Calculated properties

## FeRh2Pd [P4mm], on the lattice of FeCo2Pd
TPSS results
net moment: 0.62 μB per atom

## Bi<sub>2</sub>Sb<sub>2</sub>Se<sub>3</sub>Te<sub>3</sub>, freestanding sheet
HSE06 hybrid DFT results
computed band gap: 1.17 eV

## NaBiTe2 [P4/mmm]
r2SCAN meta-GGA results
mean Fermi velocity: 3.331 10⁵ m/s

## NaSbSeTe, freestanding sheet, +2.4% uniaxial strain along a shortest lattice vector
DFT (PBEsol) results
ionization potential: 4.82 eV

## Ga2AlPAs2 [Pm], -1% biaxial strain in the (001) plane
HSE06@PBE results
computed band gap: 1.80 eV

## HfZr2TiO8 [P-4m2], at 8 GPa
PET-MAD-S 1.6 (machine-learned potential) results
volume: 10.5 Å³ per atom

## Al<sub>2</sub>As<sub>5</sub>Ga<sub>2</sub>In [Cm, no. 8]
r2SCAN meta-GGA results
lattice constant a: 13.48 Å
lattice constant b: 4.069 Å
lattice constant c: 9.977 Å
density: 4.755 g/cm³
mean distance to the nearest neighbour: 2.470 Å
β of the conventional cell: 119.4 °

## Ni5Ge3 [C2/c], -3% biaxial strain in the (100) plane, other dimensions held
DFT (PBEsol) results
mean distance to the nearest neighbour: 2.315 Å
shortest distance from Ge to its first shell of neighbours: 2.280 Å
longest distance from Ge to its first shell of neighbours: 2.606 Å

## manganese gallium oxide (MnGa<sub>2</sub>O<sub>4</sub>) [Fd-3m, no. 227]
DFT (PBEsol) results
remark: not the ground state
energy of formation: -1.81 eV per atom

## AsGaInP [Cm, no. 8], on the lattice of InGaPSb
DFT (PBEsol) results
mean distance to the nearest neighbour: 2.522 Å
mean distance from the As site to its 4 nearest neighbours: 2.629 Å

## LaBiFe2O6 [R3]
TPSS results
hole mass (harmonic mean over directions): 2.105 m_e
largest spin moment on one atom: 1.277 μB

## cubic double perovskite strontium nickel tungstate
mBJ results
remark: doubtful
hole mass (harmonic mean over directions): 0.729 m_e

## Hg<sub>3</sub>S<sub>8</sub>Zn<sub>5</sub> [Pm, no. 6], +3% uniaxial strain along [010]
DFT (PBE) results
hole mass (harmonic mean over directions): 0.343 m_e

## AuPtTi<sub>2</sub> [P4/mmm, no. 123]
DFT (PBE) results
remark: doubtful
mean Fermi velocity: 3.225 10⁵ m/s

## alpha-plumbic oxide, +2% biaxial strain in the (100) plane
DFT-LDA results
remark: doubtful: it relaxed to a cell whose proportions differ from the given one's by over 8%
volume: 13.4 Å³ per atom
experiment: unstrained PbO2 (Pbcn): volume 13.49 Å³/atom (diffraction)

## germanium(IV) oxide (GeO<sub>2</sub>) [I4<sub>1</sub>/amd, no. 141]
PBE+D3(BJ) results
volume: 10.8 Å³ per atom
experiment: GeO2 (P42/mnm): volume 9.26 Å³/atom (diffraction)

## potassium hexachloroniobate(V) (KNbCl<sub>6</sub>) [F-43m, no. 216], +1.6% biaxial strain in the (001) plane
SevenNet-l3i5+D3(BJ) (machine-learned potential) results
volume: 30.2 Å³ per atom

## AlAs<sub>4</sub>Ga<sub>4</sub>P [R3m, no. 160]
DFT (PBEsol) results
volume: 22.2 Å³ per atom

## SSe<sub>3</sub>V<sub>2</sub> [P-3m1, no. 164]
PBE+D3(BJ) results
net moment: 0.28 μB per atom

## L11 CuPt [R-3m, no. 166], +2% uniaxial strain along [0001]
PET-OMat-S (machine-learned potential) results
energy relative to the unstrained cell: 3.808 meV/atom
uniaxial stress, positive in tension: 4.414 GPa

## TiNbO4 [Pmma], -0.75% uniaxial strain along [010]
r2SCAN meta-GGA results
volume: 18.1 Å³ per atom

## Al<sub>2</sub>As<sub>6</sub>Ga<sub>3</sub>In [Cm, no. 8]
DFT (PBEsol) results
remark: doubtful: it includes the strain energy of another functional's geometry
energy of formation: -0.31 eV per atom

## SeTe<sub>3</sub>Zn<sub>4</sub> [Pmm2, no. 25]
DFT-LDA results
volume: 25.9 Å³ per atom

## AlB<sub>7</sub>N<sub>8</sub> [Cmm2, no. 35]
HSE06@PBE results
computed band gap: 4.96 eV